* AgCuIn2Te4 (space group I-4), at 2 GPa: HSE06 calculated band gap E_g 1.1 eV
* WPt3 (space group Pm-3m), on the lattice of WNi3: HISS (remark: without LO-TO splitting) ω_max(Γ) 305 1/cm
* Cu2MnGeS4 (space group I-4): GGA-PBEsol (remark: doubtful) hole effective mass (harmonic mean over directions) 0.696 m0
* In2GaAl3N6 (space group P31m): r²SCAN electron effective mass m* 0.20 m0
* In3GaNAs3 (space group R3m): r²SCAN ρ 5.614 g/cm^3, average nearest-neighbor distance 2.431 angstrom, unit-cell parameter a 4.077 angstrom, unit-cell edge length c 40.25 angstrom, average of the 4 shortest interatomic distances from the N site 2.335 angstrom
* MgZn7S2O6 (space group P3m1): r²SCAN hole effective mass (harmonic mean over directions) 0.645 m0, highest Γ-point phonon frequency of the simulation cell 533.5 1/cm, excess enthalpy over a mechanical mixture of P3m1 MgZn7O8 and P3m1 MgZn7S8 46.30 meV/atom
* SrMg2Ti2O7 (space group Imm2): evGW0@PBEsol calculated minimum direct band gap 5.501 eV
* Ca2In2S5 (space group P-3m1), -0.8% biaxial strain in the (0001) plane: vdW-DF2 calculated band gap E_g 0.4 eV
* L21 MnIr2Ga: GGA-PBEsol (remark: without LO-TO splitting) ω_max(Γ) 248 1/cm
* boron phosphide (space group R-3m): HSE06 calculated minimum direct band gap 3.349 eV; vs experimental value: BP (F-43m): smallest direct gap = 4.25 eV (film, photo- and electroreflectance)
* CsK2Au3Br6 (space group C2/m): HSE06 formation energy -1.1 eV/atom
* RbMgAuS2 (space group Cmme): MACE-MPA-0 (machine-learned potential) average volume per atom 28 Å³/atom